DFT results

Tl2SrSnTe4 in I-42m by HSE06 => volume 35.5 Å³ per atom
Cd3Au3Ag2 in C2/m by r2SCAN (remark: doubtful: two programs disagree under PBEsol) => volume 18.4 Å³ per atom
NaAlAsH in P63mc, at 6 GPa by PET-MAD-S 1.6 (machine-learned potential) => volume 16.3 Å³ per atom
Sb4Se3 in R-3m, ε_[1-100] = -1%, uniaxial by LDA => volume 26.5 Å³ per atom
Pt2Pd2Cd in Immm by optPBE-vdW => volume 16.4 Å³ per atom
HfZr3CN2 in Imm2 by PBEsol => volume 13.7 Å³ per atom
SrIrFeB2 in I-4m2 by r2SCAN => volume 15.4 Å³ per atom
yttrium monocarbide in Cmcm by HSE06 => volume 16.0 Å³ per atom
Y2Sc2AlN5 in R3m, ε_[1-100] = -2%, uniaxial by PBEsol => volume 11.7 Å³ per atom
Ba2Au2Sn in Immm by HSE06 => volume 30.6 Å³ per atom
Sr2MgAl3 in Cm by AM05 => volume 26.2 Å³ per atom [experimental value: Sr2MgAl3 (P63/mmc): volume = 29.69 Å³/atom (293 K, diffraction)]
ZnGa2SiP4 in I-42m by r2SCAN => volume 19.6 Å³ per atom
Gd2Ni2Sn in Immm by PBEsol => volume 19.5 Å³ per atom
LuHfGe4 in Pm by PBEsol (remark: doubtful: it relaxed to a cell whose proportions differ from the given one's by over 8%) => volume 18.2 Å³ per atom
Na2Pt in Fm-3m by LDA => volume 23.8 Å³ per atom
Mg2Sc2S2Se3 in P-3m1 by HSE06+D3 => volume 24.6 Å³ per atom
SrAsH in P21/m, +1.6% equibiaxial strain in (010) by PBEsol => volume 21.9 Å³ per atom
Sc2RuIr in Cmmm by MACE-MPA-0 (machine-learned potential) => volume 16.6 Å³ per atom
orthorhombic zinc germanium nitride, ε_[100] = -1%, uniaxial by PET-MAD-S 1.6 (machine-learned potential) => volume 11.3 Å³ per atom [experimental value: unstrained ZnGeN2 (Pna21): volume = 11.40 Å³/atom (diffraction)]
rhombohedral KNbO3 in R3m, +2.4% biaxial strain in the (11-20) plane by AM05 => volume 13.3 Å³ per atom [experimental value: unstrained KNbO3 (P4mm): volume = 12.98 Å³/atom (diffraction)]
AuGaSTe in I212121 by rev-vdW-DF2 => volume 25.9 Å³ per atom
Li2PtO2 in Immm by r2SCAN => volume 10.4 Å³ per atom
CsCu4P3 in R-3m by HSE06 => volume 18.8 Å³ per atom
Mg3Rh2Ni in Cmmm by r2SCAN => volume 14.4 Å³ per atom